First-principles data

Formula & Symmetry & Case & Theory & V/N [Å³/atom] & experiment \\
\hline
CsCl-type LiMg & - & - & PBE+D3(BJ) & 19 & - \\
Mo3Nb & No. 123 & - & PET-OMat-S (machine-learned potential) & 16 & - \\
ordered AlP0.5As0.5 & No. 115 & (001) biaxial strain, ε = +1% & PET-MAD-S 1.6 (machine-learned potential) & 22 & - \\
palladium & - & - & PBE & 15 & volume = 14.75 Å³/atom (diffraction) \\
Sb2SrZn2 & No. 164 & - & PET-OMAD-S (machine-learned potential) & 26 & volume = 27.06 Å³/atom (diffraction) \\
Cu2Al3 & P-3m1 & +1% biaxial strain in the (0001) plane & PBEsol & 15 & - \\
Al3Pt2 & No. 164 & (0001) biaxial strain, ε = -1.5% & vdW-DF-C09 & 16 & - \\
ordered Hf0.5Ti0.5Si2 & No. 22 & - & r²SCAN & 15 & - \\